First-principles data

Calculations on KBa₃F₆ (R3̄m) with rev-vdW-DF2 yield a volume of 23.7 Å³ per atom.
With vdW-DF3-opt2, we obtain for Ta₂Se₃S₃ (P2₁/m) (nonmagnetic calculation) a volume of 20.6 Å³ per atom.
Calculations on α-BaZr(PO₄)₂ with DFT-r2SCAN yield a volume of 15.0 Å³ per atom.
With r2SCAN+rVV10, we obtain for NeCs₂PdBr₆ (Fm3̄m) a volume of 31.8 Å³ per atom.
Calculations on Rb2W4O13 (P-3) (no spin) with DFT-r2SCAN yield a volume of 14.8 Å³ per atom.
Calculations on BaMg2S3 (Cc) with DFT-r2SCAN yield a volume of 25.6 Å³ per atom.
Calculations on CsRbPtC₂ (P3m1) with r2SCAN+rVV10 yield a volume of 27.2 Å³ per atom.
Calculations on Hf₆CoIn₂ (P6̄2m) with DFT-r2SCAN yield a volume of 20.8 Å³ per atom.
Calculations on Y₃Ag₄Si₄ (Immm) with DFT-r2SCAN yield a volume of 19.2 Å³ per atom.
With DFT-r2SCAN, we obtain for YBiWO₆ (C2) a volume of 13.5 Å³ per atom.
Calculations on rhombohedral PbZrO₃ (R3c) with DFT-PBEsol yield a volume of 14.2 Å³ per atom. In experiments on PbZrO3 (Pbam), the volume is 14.27 Å³/atom (100 K, diffraction).